MgNbRuAl (F-43m), (110) surface, 13.3 Å film / DFT-r2SCAN / mean NN distance 2.638 Å / geometric slab thickness excluding atomic radii 12.75 Å / shortest interatomic distance 2.540 Å
tetragonal AgCu8 (I4/mmm, #139), Mg on the Ag site (MgAg), 1 in 5 / r2SCAN+SOC (remark: doubtful: it includes the strain energy of another functional's geometry) / energy of substitution -0.66 eV
monoclinic Hf2Nb2S7Te (Cm, #8), N on the S site (NS) (site 2 of 7), 1 in 14 / r2SCAN+D3(BJ) / DOS within ~0.4 eV of E_F 0.383 states/eV per atom
trigonal SrPtWO6(11-20) (P312, #149), 7.9 Å film / SCAN+rVV10 (remark: doubtful: a missing or small moment may come from starting with too little spin, or none) / conduction band minimum below the vacuum level 5.66 eV
triclinic In3GaNAs3 (P1, #1), Si on the Ga site (SiGa), 1 in 4 / r2SCAN+SOC (remark: doubtful: it includes the strain energy of another functional's geometry) / energy of substitution 0.37 eV
tetragonal molybdenum(VI) tetrachloride oxide (I4, #79) / r2SCAN+rVV10 / ρ_calc 3.080 g/cm³ / mean NN distance 2.094 Å / average nearest-neighbor distance for chlorine atoms 2.293 Å
tetragonal Pt4PdCu4(110) (I4/mmm, #139), 11.3 Å film / DFT-r2SCAN / work function φ 5.10 eV
Pt2Ni3Sn4 (P3m1), (11-20) surface, 4.2 Å film / DFT-r2SCAN / γ_surf 1.11 J m⁻²
kyanite (Al2SiO5) (P-1, #2), Ir on the Al site (IrAl) (site 1 of 4), 1 in 8 / BLYP (remark: doubtful: it includes the strain energy of another functional's geometry) / energy of substitution 7.38 eV
tetragonal La5As4S(110) (I4/mmm, #139), 12.1 Å film / DFT-r2SCAN / mean NN distance 2.991 Å / geometric slab thickness excluding atomic radii 9.305 Å / shortest interatomic distance 2.856 Å
triclinic Hf2Ta3Mo3C8 (P1, #1) / BEEF-vdW / DOS within ~0.4 eV of E_F 0.312 states/eV per atom
hexagonal YNbN2(11-20) (P63/mmc, #194), 7.9 Å film / HISS (remark: doubtful) / conduction band minimum below the vacuum level 3.00 eV
VHf3TaS10 (P3m1), neutral Hf interstitial, 45-atom cell / rVV10 / DOS within ~0.4 eV of E_F 0.457 states/eV per atom / DOS spin polarization near E_F 33.19 % / largest local magnetic moment (spin contribution) 1.195 μ_B
triclinic V3Mo3Al(100) (P-1, #2), 10.2 Å film / DFT-HSE06 / DOS within ~0.2 eV of E_F 0.483 states/eV per atom
hexagonal Ti4ZnInN2 (P-6m2, #187), B on the N site (BN), 1 in 8 / DFT-r2SCAN / cell length a 3.064 Å / lattice constant c 13.64 Å / mean dopant–neighbour distance over the 6 closest atoms 2.138 Å / atomic volume change ΔΩ/Ω_0 1.559 %
CrRh4, (110) film, about 13 Å thick ({210} on the underlying cubic axes), with Cu for the outermost Rh / DFT-PBEsol / DOS within ~0.2 eV of E_F 1.153 states/eV per atom / DOS spin polarization near E_F 20.26 % / largest local magnetic moment (spin contribution) 2.149 μ_B
tetragonal LaYAl2 (P4/mmm, #123) / DFT-PBEsol / DOS within ~0.2 eV of E_F 0.420 states/eV per atom / Fermi velocity averaged over the Fermi surface 4.515 10⁵ m/s / G_Hill 35.03 GPa / Hill Young's modulus E_H 88.16 GPa / C11 79.08 GPa / C12 50.40 GPa
RhPt3 (R-3m), (11-20) surface, 12.4 Å film / r2SCAN+SOC / work function φ 5.12 eV
monoclinic CaMnCl6 (C2, #5), two-dimensional crystal, 1 layer / r2SCAN+rVV10 / theoretical energy gap 1.92 eV
α-hafnium(0001), 15.0 Å film / DFT-PBEsol / theoretical energy gap 0.00 eV; vs measured: bulk Hf (P63/mmc): band gap = 0 eV (a metal, no gap)
trigonal silicon phosphide (P-3m1, #164), neutral vacancy on the P sublattice (VP), 36-atom cell / r2SCAN+rVV10 (remark: doubtful) / total spin moment per cell 1 μ_B
tetragonal Ti4NbN4 (I4/m, #87) / PET-OMat-S (machine-learned potential) / C44 114.0 GPa / isotropic Poisson ratio (VRH) 0.270 / longitudinal acoustic velocity (polycrystalline average) 8.496 km s⁻¹ / S-wave velocity of the polycrystalline material 4.772 km s⁻¹ / elastic-constant Debye temperature T_D 714.2 K
orthorhombic BaCo2S3 (Cmcm, #63), Br on the S site (BrS) (4-fold site), 1 in 12 / PBEsol+DMFT / maximum dynamically screened moment of a d shell in the paramagnetic state 1.539 μ_B / largest instantaneous d-shell moment m_inst 1.867 μ_B
TaMo15 (Pm-3m), neutral Mo vacancy (site 3 of 4), 32-atom cell, Ta-rich / MACE-MPA-0 (machine-learned potential) / energy of formation 3.13 eV
rhombohedral Sr2BiI(11-20) (R-3m, #166), 4.9 Å film / DFT-HSE06 / conduction band minimum below the vacuum level 2.49 eV
cubic Cu3Sn(111) (Pm-3m, #221), 6.6 Å film / r2SCAN+SOC (remark: doubtful) / work function φ 4.59 eV
MgZr3Sc3Sn (Pm) / rSCAN (remark: doubtful: it includes the strain energy of another functional's geometry) / formation energy from the elements -0.19 eV/atom
AcRhH6 (R-3m), Ni substituting for Rh, 1 in 4 / r2SCAN+rVV10 / energy of substitution 1.56 eV
SrCaHgAs2 (Cmc21), (010) surface, 17.0 Å film / DFT-HSE06 / theoretical smallest direct gap 0.713 eV
Tl2HfSe3 (P21/m), sheet, 1 layer / DFT-HSE06 / average electron effective mass 0.50 m_e
monoclinic Zr2TiN2(100) (C2/m, #12), 9.2 Å film / DFT-r2SCAN / theoretical energy gap 0.00 eV
tetragonal Sr2Pd3InSn4 (P-4m2, #115) / r2SCAN+D3(BJ) / DOS within ~0.4 eV of E_F 0.406 states/eV per atom